formula & symmetry & case & functional & heat of formation [eV per atom] & expt. \\
\hline
Zr2InS4 & Cm, #8 & - & r2SCAN+rVV10 & -1.51 & - \\
In2PdSc & I4/mmm, #139 & - & DFT (r2SCAN) & -0.62 & - \\
Cs2Te2 & Pbam, #55 & - & r2SCAN+rVV10 & -1.10 & - \\
TaNaO3 & Cmcm, #63 & - & r2SCAN+rVV10 & -2.93 & TaNaO3 (orthorhombic perovskite, Pnma): formation enthalpy -1378 kJ/mol (powder, 298 K, oxide melt solution calorimetry with thermochemical cycle) \\
W2ScCsO8 & P-3m1, #164 & - & DFT (r2SCAN) & -2.71 & - \\
OsPb31Se32 & Fmm2, #42 & - & r2SCAN+rVV10 & -0.60 & - \\
IrFeEr & Imma, #74 & - & DFT (r2SCAN) & -0.67 & - \\
Zr6Y30N36Cl & P1, #1 & nonmagnetic calculation & DFT (r2SCAN) & -1.88 & - \\